First-principles data

ordered NaBr₀.₅Cl₀.₅ [Cmmm] by MS1 => calculated band gap 5.2 eV
lead cadmium tin telluride Pb₂CdSnTe₄ [P4mm], -2.4% biaxial strain in the (110) plane, other dimensions held by optB88-vdW => calculated band gap 0.0 eV
Na₆O₂S [P3̄1m] by HSE06 => calculated band gap 2.2 eV
Sc2HfGaC [P4/mmm] by HSE06 => calculated band gap 0.0 eV
ordered Sn₂.₅Si₁.₅Pb [R3m], on the lattice of Sn5Ge2Si3 by HSE06 => calculated band gap 0.0 eV
Hf₂ZrRh intermetallic [P4/mmm], +1.6% uniaxial strain along [110] by HSE06 => calculated band gap 0.0 eV
B₂AsSb [R3m], +2.4% biaxial strain in the (0001) plane by WC => calculated band gap 0.9 eV
Zn₂Sn₂As₃Sb [C2], -1.6% biaxial strain in the (001) plane by HISS => calculated band gap 0.9 eV
TiSnPtS6 [R3] by HSE06+D3(BJ) => calculated band gap 1.2 eV
CaSc2Se4 [I422] by DD-r²SCANH => calculated band gap 2.6 eV
SnSSe [I2₁2₁2₁], on the lattice of GeSSe by WC => calculated band gap 1.4 eV; vs measured: SnSSe (alloy, P-3m1): band gap = 1.59 eV (nanostructure, diffuse reflectance)
Cs₂Li₂Cd₂TeSe₃ [C2] by PBEsol => calculated band gap 1.6 eV
ScInW2N6 [Pm] by HSE06 => calculated band gap 2.4 eV
Hf2V2CN2 [Imm2] by HSE06 => calculated band gap 0.0 eV
Mo2Co2PtNi [P4/mmm] by HLE17 => calculated band gap 0.0 eV
YAgS2 [P-421m], on the lattice of YAgSe2 by evGW0@r²SCAN => calculated band gap 2.4 eV
HfTiN₂O [I4mm], +1.6% biaxial strain in the (110) plane, other dimensions held by HSE06 => calculated band gap 2.1 eV
cubic BN, +2.4% biaxial strain in the (110) plane by mBJ => calculated band gap 5.6 eV; vs measured: unstrained BN (zincblende, F-43m): band gap = 6.4 eV (300 K)
YK2BiSeS3 [Pm], on the lattice of YTl2BiSeS3 by HSE06 => calculated band gap 2.7 eV
Ba2SrO3 [Cmcm], at 6 GPa by TM => calculated band gap 2.5 eV
InGa₃P₂Sb₂ [Pm] by PBEsol+D3(BJ) => calculated band gap 0.0 eV
MgPt₃ intermetallic [Fmmm] by WC => calculated band gap 0.0 eV
KMg₄SbBi₂ [P4/mmm], +1.6% uniaxial strain along [001] by HSE06 => calculated band gap 1.3 eV
SBr [Aea2], at 2 GPa by HSE06+D3 => calculated band gap 3.0 eV